{"formula": "monoclinic zinc tungsten oxide", "xc": "optB88-vdW", "average volume per atom [Å³/atom]": 11, "expt.": "volume 11.07 Å³/atom (293 K, diffraction)"}
{"formula": "ScTa3Re2", "sg": "Imm2", "xc": "r²SCAN", "average volume per atom [Å³/atom]": 18}